Compound; Space group; Case; Functional; Remark; Result; expt.
N_O defect in a-In-Ga-Zn-O with a cation ratio of In:Ga:Zn = 4:1:1; -; at an O site originally bonded to In at 2.08 Å, In at 2.12 Å, In at 2.13 Å, Fermi level at the conduction band minimum, against ½N2 and ½O2; DFT (r2SCAN); "a learned potential made the glass; not checked against measurements, and a related check on crystals missed; one site in one model"; E_form, charge state +1 4.90 eV; -
wurtzite AlN with Sc on 16.7% of the cation sites; -; (0001) film at +1% biaxial strain, one quasi-random Al40Sc8N48 cell; DFT (r2SCAN); the same calculation in r2SCAN+rVV10 missed its lab check; electromechanical coupling factor kt² 15.5 %; -
an O vacancy near the interface of SiO2 on Si3N4; -; 4.1 Å into the amorphous SiO2 from interface 2, at a site bonded to 2 Si; hybrid DFT (HSE06); "one site in one model; not converged with the cell's size; this method missed its lab check; includes rebonding"; 1D configuration coordinate offset ΔQ, charge states +2/+1 7.9 amu^½ Å; -
am-HfO2 with 6.7 F per nm² of surface; -; reaction Hf(NMe2)* + F* + HNMe2(g) → Hf(NMe2)2* + HF(g) at a top Hf atom (originally bonded to 5 F and 1 O), 1.19 nm² cell; RPBE//r2SCAN+rVV10; "not checked against measurements; one patch of a glass that a learned potential made; the surface is metastable, as it has a lower form"; reaction energy ΔE for taking up the ligand 1.20 eV; -
gas-phase formation of H⁻ and CH3CHBr from the loosely held adduct C2H5Br⁻; -; parent molecule: bromoethane; ωB97M-V//ωB97X-D3(BJ); not checked against measurements; fragmentation energy at 0 K 3.90 eV; -
Mo_Sc in Al3Sc(111) (Al/Sc-terminated, site depth 0.2 Å); -; -; r2SCAN+rVV10 on rescaled rev-vdW-DF2 geometries; the same calculation in rev-vdW-DF2 missed its lab check on pure metals; "formation energy of substitutional Mo on the Sc site (referenced to the elemental solids) 0.63 eV; segregation energy relative to the equivalent site 4.9 Å below the surface (negative if this site is favored) -0.81 eV"; -
amorphous ternary oxide containing indium and gallium in a mole ratio of 3 to 1; -; "In atom (bonded to 5 O; 3.28 Å from the defect) at an O vacancy (charge 0; the missing O was bonded to 3 In and 1 Ga; nearest metals Ga at 1.5 Å, In at 1.8 Å, In at 2.4 Å, In at 3.3 Å and Ga at 3.3 Å)"; LAK on r2SCAN geometries; "such values missed their lab check, which had only other elements; a learned potential made the glass"; C_Q(¹¹⁵In) -256 MHz; -
the gas-phase reaction MoOF4 + HOSiH2OSiH2OH → Mo(OSiH2OSiH2OH)(OH)F4; -; "second reactant: a molecular model of a pair of neighbouring silanols; surface modeled: silica"; ωB97X-D3(BJ); -; "Hirshfeld atomic charge on molybdenum in reactant 1 1.13 e; length of the hydrogen–oxygen bond that reacts in the second reactant 0.97 Å; H–O Mayer bond order in the second reactant (reacting bond) 0.93"; -
isolated neutral He–Cs atom pair; -; lowest electronic state found, relative to the separate atoms; scalar-relativistic Hartree-Fock; not checked against measurements; "V(r = 0.8 Å) 72.82 eV; V(r = 0.9 Å) 49.12 eV; V(r = 1 Å) 34.38 eV; V(r = 1.1 Å) 24.83 eV; V(r = 1.2 Å) 18.31 eV; V(r = 1.3 Å) 13.62 eV"; -
InGaZnO4 in the amorphous state; -; "Ga atom (bonded to 4 O; 3.76 Å from the defect) at an O vacancy (charge 0; the missing O was bonded to 2 In and 1 Ga; nearest metals In at 1.9 Å, In at 1.9 Å, Ga at 3.0 Å, In at 3.1 Å and Ga at 3.5 Å)"; HSE06 on r2SCAN geometries; "such values missed their lab check; a learned potential made the glass; the sign means little, as η is near 1"; ⁷¹Ga QCC (C_Q) -24.6 MHz; -
CH3C(N)NCH2O on Cu(111); -; -; rev-vdW-DF2; -; "net adsorbate charge (Bader partitioning of the electron density) -1.39 e; adsorption-induced work function change at a coverage of one adsorbate per 0.9 nm² -0.71 eV; largest harmonic frequency of the adsorbed species 3059 1/cm"; -
Li2AuGa; F-43m; -; DFT (PBEsol); -; a 6.139 Å; a = 6.188 Å
amorphous In-Ga-Zn-O (In:Ga:Zn = 3:2:1); -; "In atom (bonded to 6 O; 3.79 Å from the defect) at an O vacancy (charge 0; the missing O was bonded to 3 In and 1 Ga; nearest metals Ga at 1.4 Å, In at 1.8 Å, In at 2.3 Å, In at 2.9 Å and Ga at 3.7 Å)"; DFT (r2SCAN); "not checked against measurements; a learned potential made the glass; the structure isn't a minimum in HSE06; with the core hole its sign may differ"; "initial-state In 1s core-level binding energy shift relative to the In average in the defect-free film -0.15 eV; initial-state contribution to the In 1s binding energy shift, referenced to the same atom with no defect present -0.16 eV"; -
SiH3(NEt2) adsorbed on β-Si3N4(0001) with 6.0 NH2 and 6.0 NH per nm²; -; coverage 0.67 per nm², intact; ωB97M-V//r2SCAN+rVV10; not checked against measurements; adsorption energy, negative when adsorption is favourable -0.58 eV; -
Al2SiO5 in the amorphous state; -; reaction Al-O + H2O → Al-OH + H-O of one molecule with one Al-O bond, at one 1.92 Å bond picked for a low transition state, with the attacked Al bonded to 5 O, and the leaving O to 3 Al at angles of 124° and 127° to the bond; r2SCAN+rVV10; a learned potential made the glass; change in zero-point energy on forming the prereaction complex from the gas-phase molecule and the empty glass 0.12 eV; -
wurtzite AlN; -; ruthenium-for-aluminum substitution, charge +1, no free-carrier scattering, 1e20 defects/cm³, 300 K, relaxation-time approximation; PBEsol (partly with r2SCAN force constants) + T-matrix and Boltzmann transport; "the same calculation in r2SCAN missed its lab check on dopants that give free carriers; the defect's scattering is probably a little low; from a small supercell, whose images affect the defect strongly"; "frequency up to which the spectral thermal conductivity integrates to 50% of κ_lat 5.9 THz; phonon mean-free-path threshold below which 50% of heat conduction occurs 65 nm"; -
the gas-phase reaction TiCp(OiPr)3 → TiCpH(OiPr)2 + Me2CO; -; -; transition-state theory on ωB97M-V//PBE0-D3(BJ); not checked against measurements; "log10 of the HPL rate constant k∞ in s⁻¹ at 200 °C -9.8; log10 of the HPL rate constant k∞ in s⁻¹ at 300 °C -5.8; log10 of the HPL rate constant k∞ in s⁻¹ at 400 °C -2.9"; -
interstitial H in amorphous In-Zn oxide (In:Zn = 2:1); -; charge 0, with H bonded to Zn at 1.72 Å, and 2.31 Å from the nearest O; DFT (r2SCAN); a learned potential made the glass; net charge on H by Bader partitioning -0.11 e; -
one Li atom on a freestanding ML h-BN membrane with a double-vacancy (DV) defect; -; where it lands; r2SCAN+rVV10; -; "electrons lost by Li according to Bader charge analysis 0.89 e; m_Hirshfeld(Li) 0.01 μ_B; total magnetic moment 1 μ_B; minimum Li–N distance 1.90 Å"; -
gas-phase reaction ZrEt → Zr + Et; -; -; a collision-limit estimate on ωB97M(2)//PBE0-D3(BJ); "not checked against measurements; a ground state's spin is unsure; spin-orbit coupling is treated only roughly"; "log10 of the upper limit to the high-pressure-limit rate constant (s⁻¹) at 200 °C -8.5; log10 of the upper limit to the high-pressure-limit rate constant (s⁻¹) at 300 °C -4.1; log10 of the upper limit to the high-pressure-limit rate constant (s⁻¹) at 400 °C -1.1"; -
clean m-ZrO2(-111); -; C atom (bonded to O and Mo, and to O of the surface) of intact adsorbed Mo(CO)6, coverage 0.75 per nm²; PBEsol ΔSCF on r2SCAN+rVV10 geometries; its lab check passed, but had no case like this; BE(C 1s) relative to E_vac of the surface prior to adsorption (single-line experimental calibration) 292.00 eV; -
amorphous In-Ga-Zn-O (In:Ga:Zn = 10:1:1); -; O atom (bonded to 4 In at 2.10 to 2.27 Å), defect-free, quenched sample 2; HSE06 on r2SCAN geometries; "such values missed their lab check; a learned potential made the glass"; ¹⁷O NMR quadrupolar coupling parameter C_Q -2.47 MHz; -
CCN(a) → C2(a) + N(a) on the Si-terminated (111) face of NiSi2; -; -; harmonic transition-state theory on RPBE//rev-vdW-DF2; "the surface itself rearranges; a much lower path may exist"; "log10 kf(200 °C) in s⁻¹ -10.5; log10 kf(300 °C) in s⁻¹ -6.4; log10 kf(400 °C) in s⁻¹ -3.5; log10 of the reverse rate constant in s⁻¹ at 300 °C, per site at unit coverages 5.6"; -
MoI2* + H* → MoI* + HI* on Si-terminated Mo3Si(110); -; -; harmonic transition-state theory on optB88-vdW//rev-vdW-DF2; "the same calculation in rev-vdW-DF2 missed its lab check on barriers; probably too high; only an estimate, as no saddle converged"; "log10 of the forward rate constant in s⁻¹ at 200 °C, per site at unit coverages -2.7; log10 of the forward rate constant in s⁻¹ at 300 °C, per site at unit coverages 0.5; log10 of the forward rate constant in s⁻¹ at 400 °C, per site at unit coverages 2.7; log10 of the reverse rate constant in s⁻¹ at 300 °C, per site at unit coverages 11.5"; -
amorphous In-Ga-Zn oxide (In:Ga:Zn = 2:1:1); -; O atom (neighbours In at 2.07 Å (which has 5 O), In at 2.15 Å (6 O), In at 2.17 Å (5 O)), defect-free, quenched sample 2, 1 eV broadening, energy scale calibrated to ZnO's measured peak; r2SCAN with a full core hole; "such values missed their lab check; a learned potential made the glass"; "rising-edge energy at 0.25 Mb in the O K-edge absorption spectrum 531.15 eV; intensity-weighted mean energy of the O K-edge absorption (528–548 eV) 538.12 eV; O K-edge XAS peak position (1st of 3 peaks) 533.0 eV; O K-edge NEXAFS peak energy (2nd peak out of 3) 538.2 eV; O K-edge XAS peak energy E_peak (3rd of 3) 543.7 eV"; -
isolated neutral K–Ir atom pair; -; lowest electronic state found, relative to the separate atoms; scalar-relativistic PBE0; "not checked against measurements; lacks spin-orbit coupling, which matters here"; "V(r = 1.6 Å) 7.170 eV; V(r = 1.8 Å) 2.158 eV; V(r = 2 Å) 0.196 eV; V(r = 2.2 Å) -0.834 eV"; -
antiparallel bilayer of GaSe-type AlS on H-MoTe2 with its upper layer shifted 1/6 of the cell's long diagonal from AbA AccA stacking; -; sites lettered from the bottom, anions in capitals, strained to a common lattice, AbA BaaB is at 1/3; r2SCAN+rVV10; not checked against measurements; "energy relative to AbA BaaB stacking 40.41 meV per unit cell; van der Waals gap (distance between facing atomic planes) 3.784 Å; dipole potential step (upper vacuum relative to lower vacuum) 48.8 mV"; -
H-free a-SiO_xC_y with 9 at.% C (cell composition Si42C10O64); -; one Ar atom, at one cell's lowest site, centred 3.41 Å from the nearest atom of the undisturbed glass, closest contact Ar to O 3.42 Å, at rest; r2SCAN+rVV10; the glass is a bond-switching model; "largest harmonic wavenumber of the guest species with the host immobilized 40 1/cm; 2nd highest guest harmonic frequency in the frozen-host approximation 30 1/cm"; -
molybdenite (MoS2); No. 194; hydrogen-for-sulfur substitution, in the growth that favours it most, with chemical potentials relative to the elements of -0.71 eV for H and -1.49 eV for S; r2SCAN+rVV10 with HSE06 band edges; not checked against measurements; "energy of formation for net charge +1 with the electron chemical potential at the VBM 1.65 eV; energy of formation for net charge 0 with the electron chemical potential at the VBM 1.94 eV; energy of formation for net charge -1 with the electron chemical potential at the VBM 2.79 eV; energy of defect formation with the Fermi level at the gap centre 1.94 eV"; -
F-precovered (9.7 atoms/nm²) Si termination of tetragonal MoSi2(112) with one Cl adatom added; -; 1.24 nm² cell; optB88-vdW//rev-vdW-DF2; "the same calculation in rev-vdW-DF2 missed its lab check on clean surfaces; the surface itself rearranges; the layer rearranges into a higher form than its reference, and a lower one may exist; may include a further rebuilding of the surface"; "surface binding energy of the adsorbate, Eb (negative if bound) -3.00 eV; adsorption energy relative to that on the clean surface (positive = destabilized) 0.76 eV"; -
silicon dangling bond back-bonded to three oxygen atoms near the interface of SiO2 with Si0.5Ge0.5(001) coherently strained to Si; -; 3.6 Å into the amorphous SiO2 from interface 2, total charge 0, reaction: Si• + H2O → Si-OH + H; LC-ωPBE; "one path at one site in one model; an end point may not be fully relaxed; the path dips below its start; not checked against measurements"; initial-state energy relative to the isolated neutral dangling bond and gas-phase H2O -0.17 eV; -
gaseous FeH2(CO); -; name: carbonyldihydridoiron; r2SCAN-D4//ωB97X-D3(BJ); "not checked against measurements; a ground state's spin is unsure"; "ionisation energy (vertical) 8.87 eV; AIE (cation rearranges) 6.55 eV; AEA 2.11 eV"; -